With AM05, we obtain for Hf4Fe (No. 87) (P = 6 GPa) a net magnetic moment μ of 0.03 μ_B/atom. With r2SCAN+D3(BJ), we obtain for AlS (aluminum monosulfide) (No. 12) a maximum zone-centre phonon frequency ω_max of the modelled cell of 505.5 cm^-1. Calculations on GaAlB2As4 (No. 38) with DFT (PBEsol) yield a lowest q = 0 optical phonon frequency ν_opt (minus sign if imaginary) of 72.95 cm^-1. Calculations on AgYTe2 (No. 160) with PET-OMat-S (machine-learned potential) yield an average volume per atom of 38.6 Å^3/atom. With r2SCAN meta-GGA, we obtain for Ga4AsBi3 (No. 121) (lattice parameters set to Ga4AsSb3 values) (remark: without LO-TO splitting) a highest optical phonon frequency at Γ of 259 cm^-1. Calculations on PtAl7 (No. 2) with DFT (PBEsol) yield a D(E) averaged from about 0.2 eV below to about 0.2 eV above EF of 0.332 states/eV per atom, a GH of 49.96 GPa, a VRH-averaged elastic modulus E of 130.1 GPa, a Poisson's ratio (Hill) of 0.302, a speed of sound (longitudinal, polycrystalline) of 5.845 km/s and a transverse sound velocity vt of the polycrystalline aggregate of 3.112 km/s. Calculations on Na3LiBr4 (No. 221) with DFT (PBEsol) yield an incompressibility of 23 GPa. With HSE06 hybrid DFT, we obtain for BeCd3Te4 (No. 160) a theoretical direct band gap of 1.845 eV. With PET-OMAD-S (machine-learned potential), we obtain for HgGePAs (No. 24) an average volume per atom of 23.5 Å^3/atom. With DFT (PBEsol), we obtain for BaCuSi2P3 (No. 11) an E_form of -0.51 eV/atom. With optB88-vdW, we obtain for beta-cristobalite silica (No. 122) (biaxially strained by +4.5% in the (110) plane) (remark: without LO-TO splitting) a highest optical phonon frequency at Γ of 1085 cm^-1. Experimentally, unstrained SiO2 (P42/mnm) has a highest zone-centre phonon of 966.2 cm⁻¹ (Raman). With PET-MAD-S 1.6 (machine-learned potential), we obtain for InGa2AlSb3As (Amm2) a GH of 26.98 GPa, a VRH-averaged elastic modulus E of 68.61 GPa, a maximum zone-centre phonon frequency ω_max of the modelled cell of 326.9 cm^-1, a ΔH_mix relative to InGa2AlSb4 (Amm2) and InGa2AlAs4 (Amm2) of 10.27 meV/atom, a Poisson's ratio (Hill) of 0.271 and a Vickers hardness predicted by an empirical model of 4.075 GPa. With r2SCAN meta-GGA, we obtain for Tl2SnMg2Te4 (No. 12) an average of the 4 shortest interatomic distances from the Mg site of 2.815 Å. With EAM (force field), we obtain for χ-WCo3 (uniaxial strain ∥ [0001]: -1%) a lowest q = 0 optical phonon frequency ν_opt (minus sign if imaginary) of -91.94 cm^-1. With DFT-LDA, we obtain for FeCo2Ga4 (I4/mmm) a net magnetic moment μ of 0.00 μ_B/atom. With RPA@r2SCAN, we obtain for Ba2MgH6 (No. 225) an E_form of -0.54 eV/atom.